Calculated properties

compound	space group	case	experimental value	functional	result
Ti35Sn	P6/mmm	-	-	DFT (PBEsol)	near-Fermi-level density of states (DOS, window half-width ≈ 0.4 eV) 1.135 states/eV per atom
Ti4Rh3	R-3	-	-	HSE06 hybrid DFT	near-Fermi-level density of states (DOS, window half-width ≈ 0.4 eV) 0.713 states/eV per atom
FrLuS2	-	(11-20) surface slab, roughly 8 angstroms thick, using the ordered phase's crystallographic axes, outermost francium atoms replaced by potassium	-	HISS	E_vac − E_VBM 5.4 eV
Mn2O3	Ia-3, cubic	neutral point defect V_O, 40 atoms/cell	Mn2O3 (Ia-3): band gap 1.4 eV (film, optical absorptance)	HSE06 hybrid DFT	theoretical widest gap in the density of states around EF 0.545 eV; theoretical occupied-unoccupied gap 0.545 eV; net spin magnetization integrated over the cell 64 Bohr magnetons; highest spin magnetic moment among all atomic sites 4.260 Bohr magnetons